When triclinic C8H6N2O2S4 (P-1, No. 2) (at 3 GPa) is calculated with r2SCAN+D3(BJ), the atomic volume is 10.6 A^3/atom. Experiment gives C8H6N2O2S4 (P-1) at ambient pressure a volume of 12.81 Å³/atom (298 K, diffraction).